GaMn3Li2O8 [R-3m], pressure: 12 GPa
functional: r2SCAN
net magnetization: 0.57 μB per atom

VSc2 [P-6m2]
functional: PBEsol
net magnetization: 0.24 μB per atom

Ta4Co2K2O13 [C2/m]
functional: r2SCAN
net magnetization: 0.29 μB per atom

NaLa4VO8 [Cmmm]
functional: PBE+U
net magnetization: 0.00 μB per atom

L10 FePt [P4/mmm], +0.8% biaxial strain in the (001) plane
functional: PBE
net magnetization: 1.66 μB per atom
experiment: unstrained FePt (P4/mmm): net moment = 1.7 μB/atom

Fe4Co3Pd [Cmmm]
functional: WC
net magnetization: 2.12 μB per atom

NiCoFe2 [I-4m2], under uniaxial strain of +1.2% in the [110] direction
functional: PBEsol
net magnetization: 1.81 μB per atom

Ni3SO6 [R3], +1.5% biaxial strain in the (0001) plane
functional: LDA+U
remark: not the ground state
net magnetization: 0.60 μB per atom

Al4CoRhIr2 [P4/mmm]
functional: LDA
net magnetization: 0.03 μB per atom

V3MoO8 [C2/m], ε_biax = -1.5% in the (001) plane
functional: HSE06
net magnetization: 0.42 μB per atom

MnCd3O4 [Pm-3m], -4.5% uniaxial deformation along [001], cell otherwise fixed
functional: PBEsol
net magnetization: 0.00 μB per atom

Ni2Co [P-3m1], under +2.25% shear between [1-100] and [0001]
functional: LDA
net magnetization: 1.02 μB per atom

Co2AlO4 [Fd-3m]
functional: PBE
net magnetization: 1.00 μB per atom

Cu2Co2RhB2 [Pbam]
functional: PBE
net magnetization: 0.00 μB per atom

Pd4ZrEuAs2 [R-3m], pressure: 2 GPa
functional: PBEsol
net magnetization: 0.85 μB per atom

AlAuEr [F-43m]
functional: r2SCAN
net magnetization: 1.12 μB per atom